Longitudinal speed of sound: theory against experiment

Dy2O3 (Ia-3). Calculations give 5.44 km/s with DFT (r2SCAN). Measurements give 5.382 km/s (Mn2O3 type, polycrystal, 298 K, resonance).

Al2SiO5 (Pnnm). Calculations give 9.58 km/s with DFT (r2SCAN). Experiment gives 9.763 km/s (andalusite, single crystal, Voigt average of single-crystal stiffnesses, Brillouin scattering), 9.76 km/s (Voigt average of Brillouin elastic constants of Vaughan and Weidner) and 9.573 km/s (andalusite, single crystal, Reuss average of single-crystal stiffnesses, Brillouin scattering).

orthorhombic Np. Calculations give 3.73 km/s with DFT (r2SCAN), 3.404 km/s with CHGNet 0.3.0 (machine-learned potential) and 4.059 km/s with DFT-PBEsol. In the lab it is 3.34 km/s (polycrystal, 298 K, Ultrasonic pulse overlap).

21R-SiC (R3m). Calculations give 12.05 km/s with Tersoff (force field), 10.82 km/s with SevenNet-l3i5 (machine-learned potential), 11.89 km/s with non-SCC DFTB (tight binding) and 12.05 km/s with DFT-PBE. In the lab it is 13270 m/s, or 13.27 km/s (21R, 300 K).

La2Zr2O7 (Fd-3m). Calculations give 6.93 km/s with DFT (r2SCAN) and 6.93 km/s with r2SCAN, from the elastic constants. Measurements give 6.371 km/s (polycrystal, 98.75% dense, ultrasonic reflection).

chalcopyrite CdGeAs2 (I-42d). Calculations give 4.32 km/s with DFT (r2SCAN), 4.02 km/s with revPBE, 4.09 km/s with DFT-PBE, 4.32 km/s with DFT (LDA) and 4.16 km/s with PBE+D3. Experiment gives 3.78 km/s.

KCdSb (P4/nmm). Calculations give 2.951 km/s with DFT-PBEsol, 3.1 km/s with r2SCAN+rVV10, 3.077 km/s with r2SCAN+D4 and 2.858 km/s with PET-OMAD-S (machine-learned potential). Experiment gives 2.688 km/s (tetragonal, ceramic, 300 K, ultrasonic echometer).

alpha-quartz SiO2 (P3121). Calculations give 5.91 km/s with DFT-PBE, 5.324 km/s with Vashishta (force field), 5.579 km/s with DFT-PBEsol, 6.107 km/s with rev-vdW-DF2 and 6.033 km/s with DFT (r2SCAN). Measurements give 5740 m/s, or 5.74 km/s (quartz, piezoelectric transducer plate), 5970 m/s, or 5.97 km/s (quartz, mean over crystal orientations), 5760 m/s, or 5.76 km/s (quartz, single crystal, thickness oscillation of piezoelectric plate) and 5736 m/s, or 5.736 km/s (quartz).